Calculated properties

r2SCAN+rVV10 predicts that MgSi2 in R-3m has a volume of 19.0 Å³ per atom.
r2SCAN gives orthorhombic Ni$_{5}$AgSn$_{2}$ in Amm2 a volume of 13.5 Å³ per atom.
r2SCAN predicts that rhombohedral Ag$_{2}$NiO$_{2}$ in R$\bar{3}$m has a volume of 11.8 Å³ per atom. In the lab, Ag2NiO2 (R-3m) shows a volume of 11.82 Å³/atom (diffraction).
r2SCAN predicts that orthorhombic Y$_{3}$Au$_{3}$Ag$_{3}$AlGa$_{2}$ in Imm2 has a volume of 19.6 Å³ per atom.